## CaRuO<sub>4</sub>(010) surface in Cmcm, #63
r2SCAN meta-GGA results
surface energy: 0.18 J/m2

## YCu<sub>3</sub>Ni<sub>4</sub>O<sub>12</sub> in Im-3, #204, neutral O vacancy (V<sub>O</sub>)
r2SCAN meta-GGA results
change of the net moment by a vacancy: 0.00 μB

## Zr<sub>2</sub>Ru in P4/mmm, #123
r2SCAN, harmonic results
lowest optical phonon at Γ (negative if imaginary) by r2SCAN: 80 cm⁻¹
highest phonon at Γ without the LO shift by r2SCAN: 250 cm⁻¹
lowest phonon among the waves that double the cell (negative if imaginary) by r2SCAN: 43 cm⁻¹
most imaginary phonon (negative, or 0 if there is none) by r2SCAN: 0 cm⁻¹
top of the phonon spectrum by r2SCAN: 255 cm⁻¹
mean phonon frequency by r2SCAN: 157 cm⁻¹

## α-lithium aluminum oxide in R-3m, #166, non-spin-polarized
r2SCAN meta-GGA results
calculated least direct gap: 7.60 eV

## Be2GeSiN4 in I-4, Si vacancy
the study of a defect in DD-RSH-CAM (with r2SCAN's lattice and size correction) results
defect's donor level by DD-RSH-CAM, below the conduction-band bottom: 2.83 eV
defect's acceptor level by DD-RSH-CAM, above the valence-band top: 2.80 eV
defect's deepest level by DD-RSH-CAM, from the nearer band edge: 2.76 eV

## C14 HfFe2 in P63/mmc, (10-10) surface
r2SCAN meta-GGA results
adsorption energy of O by r2SCAN: -3.225 eV

## HgCdTe<sub>2</sub> in P-4m2, #115
r2SCANh results
calculated least direct gap: 0.75 eV
density: 6.73 g/cm³

## NiRh<sub>2</sub>Zn<sub>3</sub> in P-3m1, #164
r2SCAN+rVV10 results
remark: 70% if the elements aren't told apart
share of the equilibrium shape on its main form of face: 39 %

## Sm2AlGe3 in Pnma
r2SCAN meta-GGA results
density: 6.85 g/cm³
energy above competing phases: 5 meV/atom
states at Fermi level: 0.40 per eV per atom

## Mg<sub>6</sub>In<sub>2</sub>N in P4/mmm, #123, C interstitial defect (C<sub>i</sub>)
r2SCAN meta-GGA results
binding energy of one added C atom: -1.20 eV
volume that one added C atom takes up: 3.5 Å³
change of the cell's net moment with one C atom added: 0.00 μB

## Sr3Si4 in Immm
r2SCAN meta-GGA results
energy of the cheapest swap of two unlike atoms: 2.42 eV

## cubic Laves phase lanthanum dialuminide(211) surface in Fd-3m, #227
r2SCAN+rVV10 results
work function: 3.37 eV

## K2TeOF4 in Cmcm
r2SCAN+rVV10 results
density: 3.68 g/cm³
energy above competing phases: 10 meV/atom
cohesive energy: 3.83 eV/atom

## nickel in Fm-3m, #225, non-spin-polarized
r2SCAN meta-GGA results
volume: 10.4 Å³/atom
measured: Ni (Fm-3m): volume = 10.94 Å³/atom (293 K, diffraction)

## RbPt2S3 in R-3m
DD-r2SCANH with spin-orbit coupling results
calculated band gap: 2.27 eV

## PdAl<sub>3</sub> in P2<sub>1</sub>/m, #11
r2SCAN, for its lowest face results
surface energy: 0.93 J/m²
work function: 4.16 eV

## SnTeS in P2<sub>1</sub>/c, #14
r2SCAN+rVV10 results
formation energy: -0.27 eV/atom

## AlSiCN(010) surface in Pmc2<sub>1</sub>, #26
r2SCAN+rVV10 results
ionization potential: 5.80 eV

## Mn<sub>2</sub>Fe(PO<sub>4</sub>)<sub>3</sub> in Pm, #6
r2SCAN+U results
magnetic moment: 0.03 μB/atom

## MgHgSe<sub>2</sub> in P-4m2, #115
HSE06 hybrid DFT results
calculated band gap: 1.51 eV

## InAsSe in C2/m, #12
HSE06 hybrid DFT results
calculated band gap: 0.00 eV

## rock-salt strontium telluride
evGW0 from r2SCAN results
least direct gap by evGW0: 4.34 eV
measured: smallest direct gap = 3.6 eV (optical spectroscopy)

## Ba12CaAu7 in R-3, (11-20) surface
r2SCAN meta-GGA results
remark: perhaps lowered by a distortion
surface energy: 0.41 J/m2

## Bi<sub>2</sub>Mg<sub>4</sub>O<sub>9</sub> in P-3c1, #165
HSE06 hybrid DFT results
calculated least direct gap: 2.89 eV

## Ta<sub>2</sub>Nb<sub>3</sub>C<sub>4</sub>(101) surface in C2/m, #12
r2SCAN meta-GGA results
work function: 3.82 eV

## orthorhombic PdS2 in Pbca
the single-layer tool (HSE06, on r2SCAN+rVV10's structure) results
band gap of a free layer in HSE06: 2.25 eV

## MnPt<sub>4</sub>Cu<sub>3</sub>(114) surface in I4/mmm, #139
r2SCAN meta-GGA results
surface energy: 1.66 J/m2

## Ce<sub>2</sub>Ni<sub>3</sub>Si<sub>5</sub> in Ibam, #72
r2SCAN meta-GGA results
shear modulus: 83 GPa
Young's modulus: 205 GPa

## Ti<sub>3</sub>GeO<sub>8</sub> in C222, #21
r2SCAN+rVV10 results
shear modulus: 69 GPa
Young's modulus: 185 GPa

## Ni<sub>5</sub>GeO<sub>4</sub>(BO<sub>3</sub>)<sub>2</sub> in Pmc2<sub>1</sub>, #26
r2SCAN+U results
volume: 9.3 Å³/atom

## Ca<sub>23</sub>Hf<sub>4</sub>GeO<sub>32</sub> in Cm, #8
r2SCAN0 results
calculated band gap: 5.08 eV

## InAlP<sub>2</sub> in P-4m2, #115
HSE06 hybrid DFT results
complexity factor of the holes in HSE06: 1.2
hole mass in HSE06, in the lightest direction: 0.48 mₑ
hole mass in HSE06, in the heaviest direction: 0.58 mₑ
least vertical distance from the holes' band to the next, near its edge, in HSE06: 0.05 eV
assured complexity factor of the holes in HSE06: 1.2
assured density-of-states mass of the holes in HSE06: 0.59 mₑ